DFT results

the Boltzmann equation for a metal (r2SCAN, scaled by Ziman's formula, with PBEsol's spin-orbit correction) predicts that HfTa2C3 (space group P-3m1) (spin-orbit: if heavy) has a phonon-limited resistivity at 77 K by Ziman's formula in r2SCAN, with any correction for spin-orbit coupling of 3.04 μΩ cm. Ziman's formula (on r2SCAN's electron-phonon coupling, with PBEsol's spin-orbit correction) predicts that Zr2CuSb3 (space group #115) has a rise of the phonon-limited resistivity with temperature at 300 K in r2SCAN, with any correction for spin-orbit coupling of 0.353 % per K. r2SCAN+rVV10 gives BiSc3Te2 (space group #71) a magnetic moment of 0.0 μB per atom. r2SCAN gives GeSbTe3 (space group R3m) a spin polarisation of the current, negative for the minority spin of 0.00 %, a lowest plasma frequency of any direction of 4.09 eV, a highest plasma frequency of any direction of 4.77 eV, a resistivity times mean free path of 16.9 10⁻¹⁶ Ω m², a resistivity times mean free path, along the best axis of 15.8 10⁻¹⁶ Ω m² and a resistivity times mean free path, along the worst axis of 19.6 10⁻¹⁶ Ω m². r2SCAN+rVV10 predicts that LiY3Te4 (space group #166) has a contrast of the reflectance between polarisations at 633 nm of 3 points, a mean ε2 of the transitions between bands from 800 to 2500 nm of 11.5, a mean absorption of a small sphere in water from 700 to 1350 nm of 22.3 μm² per μm³ and a mean absorption of a small sphere in water from 400 to 700 nm of 7.6 μm² per μm³. r2SCAN predicts that Ho3Zr2Sn3 (space group #193) (remark: 4f moments left out) has a magnetic moment of 0.0 μB per atom. Boltzmann equation in r2SCAN+rVV10 gives InGeTe3 (space group R-3) (temperature: 300) a mean lattice thermal conductivity at 300 K by the Boltzmann equation in r2SCAN of 1.75 W/(m K), a lattice thermal conductivity in r2SCAN with dispersion forces at 300 K in the worst direction of 0.697 W/(m K), a ratio of the best direction's lattice thermal conductivity to the worst's at 300 K by the Boltzmann equation in r2SCAN of 3.26, a mean width of the phonons, as a share of their frequency, in r2SCAN with dispersion forces at 300 K of 2.6 % and a share of the lattice thermal conductivity that is tunnelling between modes at 300 K by the Boltzmann equation in r2SCAN of 5.71 %. Experiment gives it a thermal conductivity of 0.75 W/(m K) (polycrystal, 95% dense, 295 K, laser flash). r2SCAN+rVV10 gives the Ru5Rh3 (001) surface (space group #25) a surface energy of 2.9 J/m². r2SCAN predicts that Ni5SnAs2 (space group #71) has a density of 8.70 g/cm³, an energy above competing phases of 34 meV/atom, a cohesive energy of 4.25 eV/atom and a states at Fermi level of 0.64 per eV per atom. PBEsol gives Sc10As3Te3 (space group #189) a shear modulus of 48 GPa and a Young's modulus of 122 GPa. r2SCANh predicts that chalcopyrite LiGaTe2 (space group I-42d) has an electronic permittivity of 6.32, a lowest optical vibration at Γ of 52 cm⁻¹ and a highest vibration at Γ, with the longitudinal shift of 334 cm⁻¹. BSE on r2SCAN gives RbSm(CO3)2 (space group C2/c) a linear dichroism of the O K edge of 3.19 Mb and a depth of the O K edge's first peak under the conduction band by the Bethe-Salpeter equation of 2.9 eV.